DFT results

Within r2SCAN, Cu$_{2}$AuGa$_{2}$ (C2/m) is found to have a small-sphere absorption in water over the 400–700 nm range of 15 μm²/μm³ and a small-sphere absorption in water over the 700–1350 nm range of 2.9 μm²/μm³. Within r2SCAN, Ba2Mg4InSn3 (P-4m2) is found to have a R at λ = 450 nm of 53 %, a R at λ = 550 nm of 50 %, a R at λ = 633 nm of 41 % and a R at λ = 650 nm of 40 %. Within r²SCAN+U shifted to the HSE06 gap, PbBi$_{2}$NiO$_{6}$ (R3) is found to have a refractive index for 589 nm light polarised normal to the c axis of 2.59 and a refractive index n$_{c}$ at 589 nm of 2.50. Within HSE06, C$_{30}$H$_{26}$N$_{12}$S$_{2}$ (P$\bar{1}$) is found to have a calculated E$_{gap}$ of 1.16 eV. Within r²SCAN+rVV10, Fr$_{2}$Cd$_{2}$S$_{3}$ (C2/m) is found to have an E above hull of 30 meV per atom, a mass density of 5.74 g/cm3 and an E$_{form}$ (SOC) of -1.059 eV per atom. La3ScAu2 (Ibam) was studied in r2SCAN, where its volume equals 29.7 Å³ per atom. Fe$_{2}$Pd$_{9}$Zn (P4/mmm) was studied in r2SCAN, where its number of 3d electrons per iron atom in filled states equals 6.3, its occupied Fe 3d band centre relative to E$_{F}$ equals -3.98 eV, its number of 4d electrons per palladium atom in filled states equals 9.4, its occupied Pd 4d band centre relative to E$_{F}$ equals -2.83 eV, its number of 3d electrons per zinc atom in filled states equals 10 and its occupied Zn 3d band centre relative to E$_{F}$ equals -6.97 eV. KPbPO$_{4}$ (Pnma) was studied in r2SCAN, where its E above hull equals 0.0 meV per atom, its energy of cohesion equals 4.85 eV per atom, its mass density equals 5.37 g/cm3 and its E$_{form}$ (SOC) equals -2.174 eV per atom. Within r2SCAN, TiRuIr6 (P4/mmm) is found to have a volume of 14.2 Å³ per atom. Within r²SCAN+rVV10, AgGaTe2 (R3m) is found to have an Ag 4d partial density of states at the Fermi level per eV per Ag atom of 0.098, a Ga 4s partial density of states at the Fermi level per eV per Ga atom of 0.060, a Ga 4p partial density of states at the Fermi level per eV per Ga atom of 0.069, a Te 5s partial density of states at the Fermi level per eV per Te atom of 0.011 and a Te 5p partial density of states at the Fermi level per eV per Te atom of 0.23. Rb$_{2}$Pb$_{3}$I$_{8}$ (C2/m) was studied in r²SCAN+rVV10, where its first-neighbor distance r(Pb–I) equals 3.15 Å and its first-neighbor distance r(Rb–I) equals 3.60 Å. BaAgP$_{3}$O$_{9}$ (P2$_{1}$2$_{1}$2$_{1}$) was studied in r²SCAN + SOC, where its VB spin splitting equals 4 meV and its conduction-band spin splitting Δ$_{c}$ equals 0.00 meV. Within r²SCAN+rVV10, Rb$_{2}$Sc$_{2}$NpSe$_{6}$ (C2/m) is found to have a size of the Sc NMR quadrupolar coupling C$_{Q}$ of 0.692 MHz and a highest nuclear quadrupole resonance frequency of scandium of 0.147 MHz. AgZrGe$_{2}$O$_{7}$ (C2) was studied in r2SCAN, where its m$_{e}$* equals 8.80 mₑ. CaIrGa2Al2 (Pmma) was studied in r2SCAN, where its small-sphere absorption in water over the 400–700 nm range equals 9.3 μm²/μm³ and its small-sphere absorption in water over the 700–1350 nm range equals 5.0 μm²/μm³. Ca$_{2}$AgUS$_{5}$ (Cmc2$_{1}$) was studied in HSE06, where its calculated E$_{g}$^dir equals 1.84 eV. Within r2SCAN, MnRh$_{4}$Al$_{5}$ (P4/mmm) is found to have an E$_{f}$ of -0.98 eV per atom. CoCrO$_{4}$·H$_{2}$O (C2/c) was studied in r²SCAN+U shifted to the HSE06 gap, where its photon energy at which the direct absorption coefficient reaches 1 μm⁻¹ equals 2.97 eV, its calculated absorption onset relative to the band gap equals 0.19 eV, its photon energy at which the direct absorption coefficient reaches 10 μm⁻¹ equals 3.13 eV, its direct absorption coefficient at 589 nm equals 0.00 per μm and its ideal solar cell efficiency η (thickness L = 0.5 μm, direct absorption) equals 4.6 %. W3Cr2 (P4/mmm) was studied in r2SCAN, where its D(E$_{F}$) equals 0.45 per eV per atom. Within r2SCAN, Y$_{4}$ScIr$_{5}$ (P4/mmm) is found to have a CIELAB lightness L* of 78, an a* (CIELAB colour) of 5, a b* value of 26 and a C* of 27. Within r2SCAN, MgAl$_{2}$S$_{4}$ (magnesium thioaluminate) (I$\bar{4}$) is found to have an electron DOS effective mass of 0.45 mₑ, an effective DOS N$_{c}$ (T = 300 K) of 7.7e+18 per cm³, a gap to the next-higher conduction band of 0.46 eV, a hole mass of 4.3 mₑ, a hole density-of-states effective mass of 11 mₑ and a hole effective density of states (Nv) at 300 K of 9.5e+20 per cm³. Within r2SCAN, TbCuSi (P6$_{3}$/mmc) is found to have a CIELAB lightness L* of 74, an a* (CIELAB colour) of 9, a b* value of 20 and a C* of 22. Within r²SCAN+rVV10, Te7O6F30 (P-1) is found to have a first-neighbor distance r(Te–F) of 1.84 Å and a first-neighbor distance r(Te–O) of 1.90 Å. Within r2SCAN, TaVIr$_{2}$ (P4/mmm) is found to have a D(E$_{F}$) of 0.49 per eV per atom. Within r²SCAN+rVV10, C$_{15}$H$_{14}$N$_{2}$O$_{4}$ (C2/c) is found to have an E$_{f}$ of -0.23 eV per atom. Within r2SCAN, VMn$_{4}$Al$_{3}$ (P4/mmm) is found to have a volume of 14.0 Å³ per atom. RaSrAmSbO$_{6}$ (P$\bar{1}$) was studied in r2SCAN, where its net magnetic moment μ equals 0.60 μB per atom. Within r2SCAN, MgNi2Ge (P63/mmc) is found to have a volume of 13.7 Å³ per atom. Within r²SCAN+rVV10 shifted to the HSE06 gap, BiSb3Te6 (P21/m) is found to have a refractive index along the b axis at 589 nm of 4.94, a refractive index at 589 nm nearly normal to the bc plane of 5.64 and an index of refraction at 589 nm for light polarized 9° from the c-axis of 5.29. CaMn$_{3}$Al$_{9}$ (C2/m) was studied in r2SCAN, where its ρλ along the worst axis equals 29.4 ×10⁻¹⁶ Ω m². Nd$_{5}$Co$_{21}$B$_{4}$ (P6/mmm) was studied in r2SCAN, where its volume equals 13.1 Å³ per atom. When Nd5Co21B4 (P6/mmm) is measured, the volume is 13.25 Å³/atom (diffraction). Within r²SCAN+rVV10, La$_{6}$InSe$_{5}$ (C2/m) is found to have a ρλ along the worst axis of 26.4 ×10⁻¹⁶ Ω m².